Calculated properties

With r2SCAN, we obtain for Br$_2$Cu$_2$O$_6$PbSe$_2$ in Cmcm, no. 63 a linear pressure coefficient of E$_g$ of 16.3 meV/GPa, a calculated band gap volume deformation potential of -0.55 eV, a slope of ln(magnetic moment) vs. ln(volume) of -0.01 and a bulk modulus of 33.8 GPa.

With r²SCAN+rVV10, we obtain for C16H14BaO8 in C2/c a linear pressure coefficient of E$_g$ of -137 meV/GPa, a calculated band gap volume deformation potential of 1.73 eV, a calculated direct-gap volume deformation potential a$_V$ of 1.45 eV and a bulk modulus of 12.6 GPa.

With r²SCAN+rVV10, we obtain for C$_{10}$H$_5$Ag$_2$N$_3$O$_4$ in Cc, no. 9 a linear pressure coefficient of E$_g$ of -61.5 meV/GPa, a calculated band gap volume deformation potential of 1.09 eV, a calculated direct-gap volume deformation potential a$_V$ of 0.24 eV and a bulk modulus of 17.8 GPa.

Calculations on Al$_2$O$_5$Ti in Cmc2$_1$, no. 36 with r2SCAN yield a linear pressure coefficient of E$_g$ of 7.0 meV/GPa, a calculated band gap volume deformation potential of -1.46 eV and a bulk modulus of 209 GPa.

With r2SCAN, we obtain for CsSi in P$\bar{4}$3n, no. 218 a linear pressure coefficient of E$_g$ of 122 meV/GPa, a calculated band gap volume deformation potential of -1.63 eV, a calculated direct-gap volume deformation potential a$_V$ of -1.63 eV and a bulk modulus of 13.4 GPa.

With r²SCAN+U, we obtain for NbO$_6$V$_2$ in P1, no. 1 a linear pressure coefficient of E$_g$ of -21.1 meV/GPa, a calculated band gap volume deformation potential of 3.10 eV, a calculated direct-gap volume deformation potential a$_V$ of 3.40 eV, a slope of ln(magnetic moment) vs. ln(volume) of 0.28 and a bulk modulus of 147 GPa.

With r2SCAN, we obtain for BaO$_7$Sc$_2$Sm$_2$ in P4$_2$/mnm, no. 136 (remark: 4f levels left out) a linear pressure coefficient of E$_g$ of 12.1 meV/GPa, a calculated band gap volume deformation potential of -1.80 eV, a calculated direct-gap volume deformation potential a$_V$ of -2.04 eV and a bulk modulus of 149 GPa.

Calculations on MgCl$_2$·H$_2$O in Pnma, no. 62 with r²SCAN+rVV10 yield a linear pressure coefficient of E$_g$ of 130 meV/GPa, a calculated band gap volume deformation potential of -3.57 eV, a calculated direct-gap volume deformation potential a$_V$ of -3.57 eV and a bulk modulus of 27.4 GPa.

With r2SCAN, we obtain for Ba$_3$IrO$_6$Y in R$\bar{3}$c, no. 167 a linear pressure coefficient of E$_g$ of 20.1 meV/GPa, a calculated band gap volume deformation potential of -2.21 eV, a calculated direct-gap volume deformation potential a$_V$ of -2.27 eV and a bulk modulus of 110 GPa.

With r²SCAN+rVV10, we obtain for AgIrTe$_2$ in R$\bar{3}$m, no. 166 a linear pressure coefficient of E$_g$ of -28.0 meV/GPa, a calculated band gap volume deformation potential of 2.11 eV, a calculated direct-gap volume deformation potential a$_V$ of 0.65 eV and a bulk modulus of 75.5 GPa.

Calculations on rock-salt InN with r2SCAN yield a linear pressure coefficient of E$_g$ of 39.9 meV/GPa, a calculated band gap volume deformation potential of -7.42 eV, a calculated direct-gap volume deformation potential a$_V$ of -9.88 eV and a bulk modulus of 186 GPa. In the lab, it shows a bulk modulus of 170 GPa (rocksalt). In the lab, InN (wurtzite, P63mc) shows a pressure slope of the gap of 27 meV/GPa.

With r²SCAN+rVV10, we obtain for O$_4$WZn in C2/c, no. 15 a linear pressure coefficient of E$_g$ of -108 meV/GPa, a calculated band gap volume deformation potential of 4.59 eV, a calculated direct-gap volume deformation potential a$_V$ of 4.43 eV and a bulk modulus of 42.3 GPa. Experimentally, O4WZn (wolframite, P2/c) has a bulk modulus of 145 GPa (powder, high-pressure x-ray diffraction).

With r²SCAN+U, we obtain for HO$_9$Sr$_2$V$_3$ in P2$_1$/m, no. 11 a linear pressure coefficient of E$_g$ of -3.5 meV/GPa, a calculated band gap volume deformation potential of 0.31 eV, a calculated direct-gap volume deformation potential a$_V$ of 0.31 eV, a slope of ln(magnetic moment) vs. ln(volume) of 0.18 and a bulk modulus of 89.0 GPa.

Calculations on In2CrWO8 in Cmmm with r²SCAN+U yield a linear pressure coefficient of E$_g$ of 3.7 meV/GPa, a calculated band gap volume deformation potential of -0.71 eV, a calculated direct-gap volume deformation potential a$_V$ of -0.74 eV, a slope of ln(magnetic moment) vs. ln(volume) of 0.79 and a bulk modulus of 189 GPa.

With r2SCAN, we obtain for theta-Al$_2$O$_3$ in C2/m, no. 12 a linear pressure coefficient of E$_g$ of 44.8 meV/GPa, a calculated band gap volume deformation potential of -9.13 eV, a calculated direct-gap volume deformation potential a$_V$ of -9.99 eV and a bulk modulus of 204 GPa. Experimentally, Al2O3 (R-3c) has a bulk modulus of 250 GPa (ceramic, 293 K, 99.8% Al2O3, 0.2% MgO, 96% dense).

With r²SCAN+rVV10, we obtain for C9H14AgN5S3 in No. 176 a linear pressure coefficient of E$_g$ of -33.1 meV/GPa, a calculated band gap volume deformation potential of 0.82 eV, a calculated direct-gap volume deformation potential a$_V$ of 0.82 eV and a bulk modulus of 24.8 GPa.

With r²SCAN+rVV10, we obtain for C$_{25}$H$_{25}$BrO$_5$ in P1, no. 1 a linear pressure coefficient of E$_g$ of -72.3 meV/GPa, a calculated band gap volume deformation potential of 0.66 eV, a calculated direct-gap volume deformation potential a$_V$ of 0.64 eV and a bulk modulus of 9.1 GPa.

With r2SCAN, we obtain for AlCrRuTi in F$\bar{4}$3m, no. 216 a linear pressure coefficient of E$_g$ of -7.0 meV/GPa, a calculated band gap volume deformation potential of 1.24 eV, a calculated direct-gap volume deformation potential a$_V$ of -1.80 eV, a slope of ln(magnetic moment) vs. ln(volume) of 0.85 and a bulk modulus of 177 GPa.

Calculations on RbSe$_5$Tl in Cm, no. 8 with r²SCAN+rVV10 yield a linear pressure coefficient of E$_g$ of -62.0 meV/GPa, a calculated band gap volume deformation potential of 1.50 eV, a calculated direct-gap volume deformation potential a$_V$ of 0.79 eV and a bulk modulus of 24.2 GPa.

Calculations on CeNaO$_7$P$_2$ in Pnma, no. 62 with r²SCAN+U yield a linear pressure coefficient of E$_g$ of -3.7 meV/GPa, a calculated band gap volume deformation potential of 0.26 eV, a calculated direct-gap volume deformation potential a$_V$ of 0.21 eV, a slope of ln(magnetic moment) vs. ln(volume) of 0.02 and a bulk modulus of 71.4 GPa.

With r²SCAN+U, we obtain for Ca$_3$Mn$_2$O$_7$ in Cmc2$_1$, no. 36 a linear pressure coefficient of E$_g$ of 24.7 meV/GPa, a calculated band gap volume deformation potential of -4.06 eV, a calculated direct-gap volume deformation potential a$_V$ of -4.06 eV, a slope of ln(magnetic moment) vs. ln(volume) of 0.50 and a bulk modulus of 164 GPa.

Calculations on 3R-WSe2 in R3m with r²SCAN+rVV10 yield a linear pressure coefficient of E$_g$ of -90.7 meV/GPa, a calculated band gap volume deformation potential of 3.40 eV, a calculated direct-gap volume deformation potential a$_V$ of -0.99 eV and a bulk modulus of 37.5 GPa. Measurements on WSe2 (P63/mmc) find a bulk modulus of 72 GPa.

With r²SCAN+rVV10, we obtain for C12H12Ho2N2O16 in P-1 (remark: 4f levels left out) a linear pressure coefficient of E$_g$ of -130 meV/GPa, a calculated band gap volume deformation potential of 3.54 eV, a calculated direct-gap volume deformation potential a$_V$ of 3.81 eV and a bulk modulus of 27.2 GPa.

Calculations on Li$_2$Cr$_2$O$_7$·2H$_2$O in C2/c, no. 15 with r2SCAN yield a linear pressure coefficient of E$_g$ of -20.6 meV/GPa, a calculated band gap volume deformation potential of 0.62 eV, a calculated direct-gap volume deformation potential a$_V$ of 0.57 eV and a bulk modulus of 30.0 GPa.

With r2SCAN, we obtain for Ag$_3$S$_4$Sb in I$\bar{4}$2m, no. 121 a linear pressure coefficient of E$_g$ of 0.8 meV/GPa, a calculated band gap volume deformation potential of -0.04 eV, a calculated direct-gap volume deformation potential a$_V$ of -0.04 eV and a bulk modulus of 53.9 GPa.

With r2SCAN, we obtain for Nb$_2$O$_6$Sr in C2/m, no. 12 a linear pressure coefficient of E$_g$ of -1.4 meV/GPa, a calculated band gap volume deformation potential of 0.13 eV, a calculated direct-gap volume deformation potential a$_V$ of 0.13 eV and a bulk modulus of 92.9 GPa.

Calculations on layered perovskite F$_4$K$_2$Ni with r²SCAN+U yield a linear pressure coefficient of E$_g$ of 26.2 meV/GPa, a calculated band gap volume deformation potential of -1.44 eV, a calculated direct-gap volume deformation potential a$_V$ of -1.47 eV, a slope of ln(magnetic moment) vs. ln(volume) of 0.02 and a bulk modulus of 54.9 GPa. Measurements on it find a bulk modulus of 56.3 GPa (powder, 300 K, Murnaghan fit, X-ray diffraction).

Calculations on C$_8$H$_{24}$As$_6$BiN$_2$RbS$_{12}$ in R$\bar{3}$, no. 148 with r²SCAN+rVV10 yield a linear pressure coefficient of E$_g$ of 67.6 meV/GPa, a calculated band gap volume deformation potential of -1.09 eV, a calculated direct-gap volume deformation potential a$_V$ of -0.61 eV and a bulk modulus of 16.2 GPa.

Calculations on 10H-SiC in P3m1 with r2SCAN yield a linear pressure coefficient of E$_g$ of 0.4 meV/GPa, a calculated band gap volume deformation potential of -0.09 eV, a calculated direct-gap volume deformation potential a$_V$ of -0.33 eV and a bulk modulus of 228 GPa. When SiC (3C, F-43m) is measured, the pressure slope of the gap is -3.4 meV/GPa (indirect gap, linear coefficient, optical absorption). When SiC (zinc blende (3C, beta), F-43m) is measured, the bulk modulus is 225 GPa (quoted earlier experiment).

With r2SCAN, we obtain for MgNbF6 in C2/m a linear pressure coefficient of E$_g$ of 52.8 meV/GPa, a calculated band gap volume deformation potential of -0.97 eV, a slope of ln(magnetic moment) vs. ln(volume) of 0.00 and a bulk modulus of 18.4 GPa.

With r²SCAN+rVV10, we obtain for As$_2$Ba$_2$Zn in Cmc2$_1$, no. 36 a linear pressure coefficient of E$_g$ of 19.5 meV/GPa, a calculated band gap volume deformation potential of -0.68 eV, a calculated direct-gap volume deformation potential a$_V$ of -1.29 eV and a bulk modulus of 34.8 GPa.

Calculations on BiCl$_6$Cs$_3$ in C2/c, no. 15 with r²SCAN+rVV10 yield a linear pressure coefficient of E$_g$ of -115 meV/GPa, a calculated band gap volume deformation potential of 1.89 eV, a calculated direct-gap volume deformation potential a$_V$ of 1.90 eV and a bulk modulus of 16.5 GPa.